ordered Sn0.5Ge0.5O2 (Cmmm, No. 65)
functional: rigid-ion Morse (force field)
remark: without LO-TO splitting
maximum zone-center phonon frequency (no LO-TO splitting): 917 cm⁻¹

β-SnSe
functional: LDA
remark: without LO-TO splitting
maximum zone-center phonon frequency (no LO-TO splitting): 168 cm⁻¹

α-PbO (P4/nmm, No. 129)
functional: PBE+D3(BJ)
remark: without LO-TO splitting
maximum zone-center phonon frequency (no LO-TO splitting): 396 cm⁻¹

hcp Ru (P63/mmc), -3.6% biaxial strain in the (11-20) plane
functional: WC
remark: without LO-TO splitting
maximum zone-center phonon frequency (no LO-TO splitting): 329 cm⁻¹

Mg2SnTiO6 (P4/mmm, No. 123)
functional: MACE-MPA-0 (machine-learned potential)
remark: without LO-TO splitting
maximum zone-center phonon frequency (no LO-TO splitting): 843 cm⁻¹

NaCl-type InTe, biaxially strained by -1% in the (001) plane
functional: LDA
remark: without LO-TO splitting
maximum zone-center phonon frequency (no LO-TO splitting): 104 cm⁻¹

Mg6N2PSb (P4/mmm, No. 123)
functional: PET-OMat-S (machine-learned potential)
remark: without LO-TO splitting
maximum zone-center phonon frequency (no LO-TO splitting): 541 cm⁻¹

InBSb2 (P-4m2), -2% biaxial strain in the (001) plane
functional: PET-OMAD-S (machine-learned potential)
remark: without LO-TO splitting
maximum zone-center phonon frequency (no LO-TO splitting): 505 cm⁻¹

In2PSb (P-4m2), +1.2% shear strain between [100] and [001]
functional: PBEsol
remark: without LO-TO splitting
maximum zone-center phonon frequency (no LO-TO splitting): 276 cm⁻¹

YSc2N3 (P-3m1, No. 164)
functional: PET-MAD-S 1.6 (machine-learned potential)
remark: without LO-TO splitting
maximum zone-center phonon frequency (no LO-TO splitting): 636 cm⁻¹

orthorhombic SiSe2 (Ibam), +0.75% biaxial strain in the (001) plane
functional: rev-vdW-DF2
remark: without LO-TO splitting
maximum zone-center phonon frequency (no LO-TO splitting): 484 cm⁻¹
lab value: unstrained SiSe2 (bulk chain structure of edge-sharing tetrahedra, Ibam): highest zone-centre phonon = 515 cm⁻¹ (Raman)

LiSbS2 (Pmmm)
functional: PBEsol
remark: without LO-TO splitting
maximum zone-center phonon frequency (no LO-TO splitting): 425 cm⁻¹